Calculated properties

## Ni6CoPd [P4/mmm]
PET-OMat-S (machine-learned potential) results
mean atomic volume: 11.4 A^3/atom

## PtZrSi [Pnma], shear strain of +0.75% between the [100] and [001] directions
PBE results
E_strain: 0.288 meV/atom
tangential stress: 0.766 GPa

## CsRbPtCl6 [F-43m], at 6 GPa
LDA results
calculated bandgap energy: 1.11 eV

## rock-salt TiC [Fm-3m], +2% biaxial strain in the (111) plane
MEAM (force field) results
lowest zone-centre optic mode frequency (negative when imaginary): 683.6 cm-1

## TiIrCoAl [P4mm]
SevenNet-0 (machine-learned potential) results
Hill-averaged shear modulus G_H: 51.35 GPa
VRH-averaged elastic modulus E: 142.6 GPa
elastic modulus C11: 251.2 GPa
elastic modulus C12: 195.9 GPa
elastic modulus C13: 193.2 GPa
elastic modulus C33: 247.0 GPa

## tin monoxide (SnO), two-dimensional crystal, biaxially strained in plane by +4%
r²SCAN results
remark: without LO-TO splitting
highest Γ-point phonon frequency: 507 cm-1

## Hg3Cd2MgS6 [P3m1]
r²SCAN results
calculated bandgap energy: 0.59 eV

## zirconia (ZrO2) [P4_2/nmc]
PBEsol results
total (electronic + ionic) dielectric constant: 50.0
measured: static permittivity 26 (tetragonal, ceramic, 298 K, at 100 kHz)

## TiHfN2 [P4/mmm], +0.5% isotropic strain within the (100) plane
PBE results
density of states within about 0.2 eV of the Fermi energy: 0.404 states/eV per atom
mean magnitude of the group velocity on the Fermi surface: 7.446 10⁵ m/s

## Cr3Si-type PtNb3, (111) in-plane biaxial strain of +3%, no out-of-plane cell relaxation
PET-OMAD-S (machine-learned potential) results
E_strain: 38.53 meV/atom
direction-averaged in-plane stress σ_ip (positive for tension): 11.49 GPa

## Mn3CoB4 [Pm]
WC results
mean atomic volume: 8.1 A^3/atom

## VNb3O8 [C222]
BLYP results
remark: doubtful: it includes the strain energy of another functional's geometry
ΔE_f: -2.56 eV atom⁻¹

## HfZr2CN2 [I4/mmm]
PBEsol results
remark: doubtful: it includes the strain energy of another functional's geometry
ΔE_f: -1.67 eV atom⁻¹

## tetragonal perovskite lead titanate, +1.6% axial strain in the [110] direction
PBEsol results
direction-averaged hole mass m_h (harmonic mean): 0.475 m₀
E_strain: 1.816 meV/atom
uniaxial stress σ (positive in tension): 2.865 GPa

## MgTiO3 [P4mm]
GW (G0W0 from PBE) results
calculated minimum direct energy gap: 5.083 eV
measured: MgTiO3 (R-3): band gap 3.7 eV (298 K)

## AlScLa2O6 [P4/mmm], under an applied pressure of 4.5 GPa
SevenNet-0 (machine-learned potential) results
mean atomic volume: 12.0 A^3/atom

## GeSi5C6 [P3m1], -1.5% axial strain in the [11-20] direction
PBEsol results
lattice parameter along the a axis: 3.098 Å
c: 15.26 Å
theoretical density: 3.768 g/cm³
avg. NN distance r_NN: 1.886 Å
minimum first-shell distance around C: 1.881 Å
distance from carbon to the furthest atom in its first coordination sphere: 1.981 Å

## antiperovskite SnCo3C [Pm-3m], -1.2% isotropic strain within the (001) plane
WC results
density of states within about 0.2 eV of the Fermi energy: 0.825 states/eV per atom
electron spin polarization in an energy window around E_F: -6.14 %
largest on-site spin moment: 0.537 Bohr magnetons
E_strain: 4.228 meV/atom
direction-averaged in-plane stress σ_ip (positive for tension): -5.228 GPa

## ZnCd4O5 [I4/mmm]
MACE-MPA-0 (machine-learned potential) results
remark: without LO-TO splitting
highest Γ-point phonon frequency: 502 cm-1

## Mo3ZrN4 [C2/m]
PET-OMat-S (machine-learned potential) results
remark: without LO-TO splitting
highest Γ-point phonon frequency: 612 cm-1

## Si3C [R3m], under an applied pressure of 10 GPa
PBE results
mean atomic volume: 13.4 A^3/atom

## ZrHfSi4 [P2/c]
r²SCAN results
mean atomic volume: 16.3 A^3/atom

## SnTaSe4, two-dimensional crystal, biaxially strained in plane by +4.8%
revPBE results
density of states within about 0.2 eV of the Fermi energy: 0.295 states/eV per atom

## LaNbO4 [P-4m2]
AM05 results
calculated bandgap energy: 1.33 eV
measured: LaNbO4 (monoclinic fergusonite, C2/c): band gap 4.35 eV (powder, UV-vis diffuse reflectance)